trigonal CuSnAl$_2$S$_5$ (P3m1, #156), at 2 GPa; PBE; density of electronic states g(E) within roughly 0.2 eV on either side of the Fermi level: 0.322 states/eV per atom
kesterite Cu2ZnSnSe4 (I-4), -0.75% uniaxial strain along [001]; PBEsol; V/N: 23 Å³/atom [expt.: unstrained Cu2ZnSnSe4 (I-42m): volume 22.93 Å³/atom (diffraction)]
monoclinic HfZrO$_4$ (Pc, #7), +0.75% equibiaxial strain in (100); PBE; calculated bandgap: 3.8 eV
tetragonal Hf$_2$Zr$_3$O$_{10}$ (I4/mmm, #139); MACE-MPA-0 (machine-learned potential) (remark: without LO-TO splitting); highest Γ-point phonon frequency: 690 cm⁻¹